DFT results

DFT-HSE06 gives a gallium substitutional on antimony (Ga_Sb) in Sr2Sb [I4/mmm] (1 in 10) a net spin moment of the cell of 2 μB and a largest spin moment on one atom of 0.424 μB.

optPBE-vdW predicts that SrCuMnTe3 [P2_1/m] has a density of states within about 0.4 eV of the Fermi level of 0.480 states/eV per atom, a spin polarisation near the Fermi level of 68.98 % and a largest spin moment on one atom of 3.912 μB.

PBEsol+SOC predicts that HfMoO4 [Cmmm] has a density of states within about 0.2 eV of the Fermi level of 0.344 states/eV per atom, a largest spin moment on one atom of 1.693 μB and a largest orbital moment on one atom, in size of 0.095 μB.

DFT (LDA) predicts that a neutral selenium-site vacancy (V_Se) (site 4 of 6) in HfPt3S2Se6 [Cm] (24-atom cell, from the pure elements) (remark: doubtful: it includes the strain energy of another functional's geometry) has a defect formation energy of 2.4 eV.

optB86b-vdW gives Ti6CoNi2Pd3 [Cmmm] (remark: doubtful: it includes the strain energy of another functional's geometry) an energy of mixing from Ti2CoPd and Ti2NiPd in the P4/mmm structure of 2.426 meV/atom.

DFT-r2SCAN gives ZrPdGe [Pnma] a density of 8.728 g/cm³, a mean distance to the nearest neighbour of 2.622 Å, a lattice constant a of 6.708 Å, a lattice constant b of 3.963 Å, a lattice constant c of 7.736 Å and a mean distance from Pd to its 12 nearest neighbours of 2.883 Å. Measurements on it find a = 6.677, b = 3.954, c = 7.702 Å (quoted from experiment, on the paper's own axes).

DFT-HSE06 gives Cu2HfS2Se (100) [C2/m] (9.2 Å film) a mean distance to the nearest neighbour of 2.319 Å, a distance between the film's outermost nuclei of 7.234 Å and a shortest distance between two atoms of 2.227 Å.

N12-SX gives the (100) surface of Ba2InO3Br [P4/nmm] (4.2 Å film) an ionization energy of 5.9 eV.

PBEsol+SOC predicts that a manganese substitutional on silicon (Mn_Si) in gamma-Mg2SiO4 (1 in 8) has a net spin moment of the cell of 2.998 μB, a largest spin moment on one atom of 2.568 μB and a largest orbital moment on one atom, in size of 0.181 μB.

DFT-HSE06 gives WCo5Pt6 [Cmmm] a density of states within about 0.4 eV of the Fermi level of 0.360 states/eV per atom, a spin polarisation near the Fermi level of -9.53 % and a largest spin moment on one atom of 2.368 μB.

DFT-r2SCAN predicts that the (100) surface of LaPtPdGa2 [P4/nmm] (6.5 Å film) has a mean distance to the nearest neighbour of 2.613 Å, a distance between the film's outermost nuclei of 4.754 Å and a shortest distance between two atoms of 2.430 Å.

DFT-HSE06 predicts that neutral nitrogen in an interstitial position (N_i) in Ni3Sb [Pm-3n] (32-atom cell) has a density of states within about 0.4 eV of the Fermi level of 0.479 states/eV per atom.

DFT-r2SCAN predicts that SrInAlTe4 [P4/nbm] has a volume of 36 Å³/atom.

HISS predicts that Ba2Ir2BSn2 [C2/m] has a density of states within about 0.4 eV of the Fermi level of 0.287 states/eV per atom.

DD-r²SCANH predicts that La6MoO12 [R-3] has a calculated widest gap near the Fermi level of 4.627 eV and a calculated gap between filled and empty levels of 4.627 eV.

PET-MAD-S 1.6 (machine-learned potential) predicts that Zn2CdHg4STe6 [Cm] has a transverse speed of sound in a polycrystal of 1.528 km/s and an elastic Debye temperature of 161.2 K.

DFT-PBEsol gives SrRhSn [P4/nmm] a bulk modulus of 52 GPa.

WC predicts that MgPt2Si2 (010) [C2/m] (13.7 Å film) has a density of states within about 0.2 eV of the Fermi level of 0.321 states/eV per atom.

DD-RSH-CAM gives a molybdenum substitutional on arsenic (Mo_As) in NaH4AsO5 [P2_1/m] (1 in 4) a calculated widest gap near the Fermi level of 6.472 eV, a calculated gap between filled and empty levels of 6.472 eV, a net spin moment of the cell of 1 μB and a largest spin moment on one atom of 0.529 μB.

DFT-r2SCAN gives CoPt8 (110) [I4/mmm] (17.5 Å film) (remark: doubtful: the cells may be in different spin or electronic states, so their differences needn't come from the stated change) a mean distance to the nearest neighbour of 2.699 Å, a distance between the film's outermost nuclei of 15.51 Å and a shortest distance between two atoms of 2.663 Å.

N12 gives Zr6Bi2SbO6 [Fmmm] a density of states within about 0.4 eV of the Fermi level of 0.335 states/eV per atom.

DFT (LDA) gives V12RuGe3 [Pmmm] a density of states within about 0.4 eV of the Fermi level of 1.032 states/eV per atom.

WC predicts that the (10-10) surface of Ta2RuN3 [P-62m] (17.7 Å film) (remark: doubtful: it includes the strain energy of another functional's geometry) has a surface energy of 3.4 J/m2.

SG4 predicts that LaNi2GeN (100) [Cmcm] (3.7 Å film) has a work function of 3.1 eV.

DFT-PBEsol predicts that a thin (111)-oriented layer of ThPb3 (about 11 Å thick, with Bi for the outermost Pb) has a mean distance to the nearest neighbour of 3.301 Å, a height between the outermost atoms of 8.625 Å and a distance from a replaced site to the nearest atom of the rest of the film of 3.440 Å.

PET-MAD-S 1.6 (machine-learned potential) gives BeCu2Br4 (100) [I-42m] (14.0 Å film) a surface energy of 0.2 J/m2.

PET-OMAD-S (machine-learned potential) predicts that ordered Al0.25Ga0.75P0.5Sb0.5 [Pm] has a bulk modulus of 62 GPa.

MACE-MPA-0 (machine-learned potential) predicts that a nickel substitutional on iron (Ni_Fe) in L10 FePt [P4/mmm] (1 in 16) has a substitution energy of 0.1 eV.

DFT-HSE06 predicts that TlMnSbI6 (11-20) [P312] (3.8 Å film) has a surface energy of 0.1 J/m2.

DFT-PBEsol predicts that LaPd2Sb2 (100) [P4/nmm] (4.6 Å film) has a work function of 4.3 eV.

DFT (LDA) predicts that RhPt4 (10-11) [R-3m] (9.5 Å film) has a density of states within about 0.2 eV of the Fermi level of 1.905 states/eV per atom.

DFT-PBEsol gives ordered Hg0.5Zn0.5Se0.5Te0.5 [Pmn2_1] a density of states within about 0.2 eV of the Fermi level of 0.019 states/eV per atom, a shear modulus (Hill average) of 19.02 GPa, a Young's modulus (Hill average) of 50.62 GPa, a Poisson's ratio (Hill average) of 0.330, a longitudinal speed of sound in a polycrystal of 3.267 km/s and a transverse speed of sound in a polycrystal of 1.644 km/s.